Formula, Symmetry, System, observed, Functional, Remark, Result
AgIn5Se8 (silver indium selenide), P-42m, "Tb on the Ag site, in the growth environment that most promotes this defect", -, r2SCAN+rVV10 with HSE06 band edges, further charges may be stable, defect formation enthalpy with the Fermi energy at midgap 0.96 eV
Ca3CoRhO6 (calcium cobalt rhodium oxide), R-3c, -, "saturation moment per atom = 0.3636 μB (in a saturating field, field-induced saturation magnetisation)", r2SCAN meta-GGA, -, magnetic moment per atom 0.36 Bohr magnetons per atom
Th2S5, Pbcn, "As on S's site, site 8d at 0.1 0.4 0.15", -, r2SCAN with HSE06 band edges, further charges may be stable, "PL FWHM (300 K, electron capture, initial charge 0) 0.35 eV"
Fe2CuGe2 (iron copper germanide), Pmma, "(100) surface, top layer half a plane of FeCu, then FeGe2", -, r2SCAN meta-GGA, -, Δz of surface Fe (positive away from the slab center) -0.13 Å; Δz of surface Cu (positive away from the slab center) -0.20 Å
GaVO3 (gallium vanadium oxide), P63/mmc, "(0001) surface, top layer half a plane of GaO, then O", -, r2SCAN+U, -, surface energy per unit area 1.40 J/m2
Bi2Se3, P21/m, "(10-1) surface, ending in Se over Se and Bi, from the bulk band edges", -, r2SCAN+rVV10, -, ionization energy 5.55 eV
orthorhombic Y2TiO5 (210), Pnma, "top layer 4 O, then O", -, r2SCAN meta-GGA, -, surface energy per unit area 0.93 J/m2
Pt5Se4 (platinum selenide), P21/c, "neutral Pt-site vacancy (VPt), Wyckoff 4e, x = 0.22, y = 0.16, z = 0.67, platinum-rich growth conditions", -, r2SCAN meta-GGA, -, formation energy before geometry optimization 1.84 eV; change in net magnetic moment 0.0 Bohr magnetons
Mn2RuSn intermetallic, I-4m2, "(101) surface, top layer half a plane of Mn, then Sn", -, r2SCAN meta-GGA, -, WF 3.94 eV
hexagonal BaAl2O4, P63, "(10-10) surface, ending in Ba4O4 over O, from the bulk band edges", -, r2SCAN meta-GGA, -, EA 0.33 eV
ZrRhBi intermetallic, F-43m, "(100) surface, top layer half a plane of Rh, then ZrBi, from the bulk band edges", -, HSE06 hybrid DFT, -, ionization energy 4.24 eV
Zr2VFe3 intermetallic, R-3m, "(10-11) surface, top layer Zr, then Fe", -, r2SCAN meta-GGA, -, WF 3.61 eV